Simulation summary

With PBE+D3(BJ), we obtain for In3GaTe2Se2 (space group P3m1) (+0.5% biaxial strain in the (0001) plane) (remark: doubtful: the gap is so narrow that the bands may be crossed or inverted) a computed minimum vertical band gap of 0.121 eV.
Calculations on tetragonal CsRbCu2Hf2N4 (space group I-42m, no. 121) (biaxially strained by +1.5% in the (001) plane) with optB88-vdW yield an E_strained − E_unstrained of 5.641 meV per atom and a mean biaxial stress (tension positive) of 3.057 GPa.
Calculations on orthorhombic CuNi5F12 (space group Cmmm, no. 65) with PBE+U yield a ΔE_f of -2.25 eV atom⁻¹.
Calculations on rhombohedral Pb2HfTiO6 (space group R3m, no. 160) with r2SCAN meta-GGA (remark: doubtful: it includes the strain energy of another functional's geometry) yield a relative energy E_rel (reference: Pmm2 structure) of 2.17 meV per atom.
Calculations on tetragonal Ba2SrPBi (space group P4/mmm, no. 123) with DFT-LDA yield a min. optical phonon freq. at Γ (imag. as negative) of 39.10 1/cm.
With DFT (PBE), we obtain for monoclinic ZrW4Ti3Si8 (space group Pm, no. 6) (uniaxial strain ε = -0.75% along [100]) a unit-cell parameter a of 6.068 Å, a unit cell dimension b of 4.019 Å, a cell parameter along the c axis of 9.779 Å, a calculated density of 8.320 g/cc, an average nearest-neighbour interatomic distance of 2.529 Å and a d_min(Si–first shell) of 2.493 Å.
Calculations on trigonal SiSn (space group P3m1, no. 156) with DFT-LDA yield a mean atomic volume of 26.6 Å^3/atom.
Calculations on cubic Mg4ZrN4 (space group P-43m, no. 215) (biaxially strained by +1.5% in the (001) plane) with DFT (PBEsol) yield a directional harmonic mean hole mass ⟨1/m_h*⟩⁻¹ of 1.218 m0.
Calculations on tetragonal TiCo2Ni (space group P4/mmm, no. 123) with MACE-MPA-0 (machine-learned potential) yield a min. optical phonon freq. at Γ (imag. as negative) of 173.9 1/cm.
Calculations on trigonal Ru3PtNi3Ge4 (space group P3m1, no. 156) (biaxially strained by -1.5% in the (0001) plane) with DFT (PBEsol) yield an electronic DOS in a window of about ±0.4 eV centered on the Fermi energy of 0.708 states/eV per atom, an E_strained − E_unstrained of 6.804 meV per atom and a mean biaxial stress (tension positive) of -5.057 GPa.
Calculations on trigonal Cd3S2Te (space group P-3m1, no. 164) with DFT (PBE) yield an electronic DOS in a window of about ±0.2 eV centered on the Fermi energy of 0.185 states/eV per atom.
Calculations on monoclinic ZrSi3O8 (space group C2, no. 5) with HSE06@PBE yield a computed minimum vertical band gap of 6.996 eV.
Calculations on CoFe (space group Cmmm) (-1% uniaxial strain along [001]) with MEAM (force field) yield an E_strained − E_unstrained of 0.796 meV per atom and a tension-positive uniaxial stress of -2.214 GPa.
Calculations on cubic LiIn (space group Pm-3m, no. 221) with MACE-MPA-0 (machine-learned potential) yield a mean atomic volume of 19.5 Å^3/atom. Experimentally, LiIn (Fd-3m) has a volume of 19.53 Å³/atom (diffraction).
Calculations on cubic Cd4Te3Se (space group P-43m, no. 215) (biaxially strained by +1.5% in the (111) plane) with DFT-LDA yield a min. optical phonon freq. at Γ (imag. as negative) of 37.12 1/cm.
Calculations on TlIn2 (space group P6/mmm) with DFT (PBE) yield an electronic DOS in a window of about ±0.2 eV centered on the Fermi energy of 0.499 states/eV per atom and an average Fermi velocity of 10.02 10⁵ m/s.
Calculations on trigonal Ti2Mo2CN3 (space group P3m1, no. 156) (uniaxial strain ε = -1.5% along [0001]) with optB88-vdW (remark: doubtful) yield an electronic DOS in a window of about ±0.2 eV centered on the Fermi energy of 0.625 states/eV per atom, an electron spin polarization in an energy window around E_F of -9.98 % and a maximum local spin moment of 0.461 Bohr magnetons.
Calculations on tetragonal Sr2NbPbO6 (space group P4/mmm, no. 123) with DFT (PBEsol) yield a calculated density of 6.486 g/cc, an average nearest-neighbour interatomic distance of 2.206 Å, a unit-cell parameter a of 4.166 Å, a cell parameter along the c axis of 8.428 Å and a Nb-site bond length averaged over the 6 nearest neighbours of 2.027 Å.
With DFT (PBEsol), we obtain for A-type Y2O3 (space group P-3m1) a Hill-averaged shear modulus G_H of 51.33 GPa, an E_VRH of 138.3 GPa, an elastic constant C11 of 258.9 GPa, an elastic constant C12 of 149.5 GPa and an elastic constant C13 of 101.3 GPa. In the lab, Y2O3 (cubic, Ia-3) shows a shear modulus of 66.3 GPa and a Young's modulus of 173 GPa.
Calculations on NaCl-type tin monosulfide with DFT (PBEsol) (remark: doubtful) yield a Hill-averaged shear modulus G_H of 31.50 GPa, an E_VRH of 81.54 GPa, an elastic constant C11 of 159.0 GPa, an elastic constant C12 of 19.68 GPa, an elastic constant C44 of 17.31 GPa and a Poisson's ratio from the Hill-averaged bulk and shear moduli of 0.294. Experiment gives SnS (Pnma) a shear modulus of 23.11 GPa (polycrystal, 97% dense, ultrasonic speeds), a Young's modulus of 39.6 GPa (ultrasonic pulse echo) and a Poisson's ratio of 0.251 (polycrystal, 97% dense, ultrasonic longitudinal and transverse speeds).
Calculations on tetragonal silica (space group I41/amd, no. 141) with DFT (PBEsol) yield a min. optical phonon freq. at Γ (imag. as negative) of 339.5 1/cm, an average ε_∞ of 3.256, a directionally averaged long-wavelength refractive index of 1.804 and a Δn (n_e − n_o) of 0.019. Experimentally, SiO2 (amorphous) has an electronic permittivity of 2.25. Experimentally, SiO2 (amorphous, fused quartz) has a refractive index of 1.47 (approximate). Experimentally, SiO2 (phase not stated) has a size of the birefringence of 0.009.
Calculations on rhombohedral Li2TaNbO6 (space group R3, no. 146) with DFT (PBEsol) yield a computed minimum vertical band gap of 3.523 eV.
Calculations on orthorhombic PbSiC2 (space group Pmm2, no. 25) with DFT-LDA yield an electronic DOS in a window of about ±0.2 eV centered on the Fermi energy of 0.309 states/eV per atom and an average Fermi velocity of 7.810 10⁵ m/s.
With DFT (PBEsol), we obtain for monoclinic W3MoSi8 (space group P2/m, no. 10) (uniaxial strain ε = +2.4% along [001]) a maximum first-shell bond length around tungsten of 2.671 Å and a mean lateral strain ε_lat of -0.352 %.
Calculations on monoclinic Ti2IrNiSi2 (space group P21/m, no. 11) (uniaxial strain ε = -1.5% along [001]) with r2SCAN meta-GGA (remark: doubtful: the average over energy may be far from the value at the Fermi level itself, and can even change the other way) yield an electronic DOS in a window of about ±0.4 eV centered on the Fermi energy of 0.620 states/eV per atom.
With LAK, we obtain for B27 titanium monosilicide (uniaxial strain ε = -0.8% along [010]) an electronic DOS in a window of about ±0.2 eV centered on the Fermi energy of 0.264 states/eV per atom.
Calculations on hexagonal niobium carbide (space group P63/mmc, no. 194) with r2SCAN meta-GGA yield an electronic DOS in a window of about ±0.2 eV centered on the Fermi energy of 0.413 states/eV per atom and an average Fermi velocity of 4.490 10⁵ m/s.
With PBEsol+D3(BJ), we obtain for NaHg3 (space group Pm-3m) a computed electronic band gap of 0.00 eV.
With DFT (PBE), we obtain for rhombohedral GaInPSb (space group R3m, no. 160) a mean atomic volume of 28.5 Å^3/atom.
With DFT (PBEsol), we obtain for a sheet of HfVTe4 an electron spin polarization in an energy window around E_F of 53.71 % and a maximum local spin moment of 1.403 Bohr magnetons.
With DFT (PBE), we obtain for AuCu3-type Pd3Mg a bulk elastic modulus of 130 GPa.
Calculations on a sheet of CdI2 with DFT (PBE) yield an average in-plane Young's modulus of the sheet of 20.00 N/m.